DFT results

Compound; Symmetry; Functional; Result; experiment
rhombohedral Zn2ScNbO6; No. 146; a switching path (energies and Berry phases in r2SCAN); ideal switching field 4.9 MV/cm; -
orthorhombic InI; No. 63; HSE06+D3; theoretical band gap 1.39 eV; -
NaNbS2; P-6m2; r2SCAN+rVV10; volume 17.8 Å³ per atom; NaNbS2 (P63/mmc): volume 17.81 Å³/atom (diffraction)
tetragonal Nb2RuH2; No. 139; DFT-PBE; net magnetic moment 0.00 μB per atom; -
tetragonal MoCrB2; No. 119; DFT-r2SCAN; net magnetic moment 0.00 μB per atom; -
orthorhombic KRu2Ge2; No. 70; DFT-r2SCAN; formation energy -0.14 eV per atom; -
rhombohedral RhF3; No. 167; DFT-r2SCAN; "share of the lattice thermal conductivity that is tunnelling between modes at 300 K by the Boltzmann equation in r2SCAN 2 %; ratio of the lattice thermal conductivity in r2SCAN at 300 K in the best direction to that in the worst 1.6; lattice thermal conductivity in r2SCAN at 300 K in the worst direction 21.90 W/(m K); mean width of the phonons, as a share of their frequency, in r2SCAN at 300 K 1.7 %; lattice thermal conductivity in its best direction at 300 K by the Boltzmann equation in r2SCAN 34.86 W/(m K); free path beyond which half of the heat is carried at 300 K by the Boltzmann equation in r2SCAN 64.8 nm"; -
orthorhombic Ba3PdN; No. 63; DFT-PBEsol; volume 28.9 Å³ per atom; -